{"formula": "intermetallic NiMn", "sg": "P4/mmm", "xc": "GGA-PBEsol", "volume per atom [Å³/atom]": 11.0, "observed": "volume = 11.89 Å³/atom (diffraction)"}
{"formula": "Hf₃Ta₂WN₆ (hafnium tantalum tungsten nitride)", "sg": "P-6", "case": "under uniaxial strain of +3.6% in the [1-100] direction, other dimensions fixed", "xc": "GGA-PBE", "density of states N(E) averaged over approximately EF ± 0.4 eV [states/eV per atom]": 0.243, "strain energy per atom [meV atom⁻¹]": 21.08, "uniaxial tensile stress (negative in compression) [GPa]": 15.51}
{"formula": "GeSi₂N₄", "sg": "Pm", "case": "under uniaxial strain of +1.6% in the [001] direction", "xc": "GGA-PBEsol", "me* [m₀]": 0.41}
{"formula": "ScCo3B2", "sg": "P6/mmm", "xc": "WC", "density of states N(E) averaged over approximately EF ± 0.2 eV [states/eV per atom]": 0.552}